crystal	space group	system	lab value	method	remark	result
S4SnW	P2/m, No. 10	-	-	DFT (LDA)	-	volume 19.5 A^3/atom
Cu2O2Pb	C2/c, No. 15	-	band gap 1.7 eV (powder, optical measurement)	PBE+rVV10L	-	computed bandgap 0.59 eV
KO6Ru2Sc	P4/mmm, No. 123	-	-	DFT (r2SCAN)	doubtful: it includes the strain energy of another functional's geometry	heat of formation -1.69 eV atom⁻¹
F5Gd3OS	Pm, No. 6	-	-	PBE+U	-	volume 15.0 A^3/atom
ClHgNZn	P3m1, No. 156	in the CdZnNCl lattice	-	PBE+D3(BJ)	-	avg. NN distance rNN 2.118 Å; ⟨dNN⟩ (Hg site, 3-fold coordination) 2.197 Å
HfO3Zn	R3c, No. 161	(11-20) biaxial strain, ε∥ = +2%, ε⊥ = 0	-	SevenNet-l3i5 (machine-learned potential)	doubtful: a control may not isolate what it is meant to, or may not be quite as described	strain energy per atom 8.620 meV per atom; mean in-plane stress (negative in compression) 5.252 GPa
CdO3SnZn	Pmm2, No. 25	-	-	MACE-MPA-0 (machine-learned potential)	without LO-TO splitting	ω_max(Γ) 555 1/cm
CuIr	P-6m2, No. 187	-	-	DFT-PBEsol	-	heat of formation 0.16 eV atom⁻¹
MnSe2O6	P21/c	+3% uniaxial strain along [001]	-	WC	-	highest spin moment of any atom 2.617 Bohr magnetons
GaSb	I-4m2	-2.25% uniaxial strain along [110], other dimensions held	unstrained GaSb (zinc blende, F-43m): highest zone-centre phonon 225.6 cm⁻¹ (Raman scattering)	RPBE	without LO-TO splitting	ω_max(Γ) 133 1/cm
2H-CSi	-	uniaxial [0001] strain of -1.5%, laterally clamped	-	WC	-	wavenumber of the lowest-lying optical phonon at the Brillouin zone centre (negative if imaginary) 253.1 1/cm
Ba2O6PbZr	P4/mmm, No. 123	-	-	DFT-PBE	without LO-TO splitting	ω_max(Γ) 695 1/cm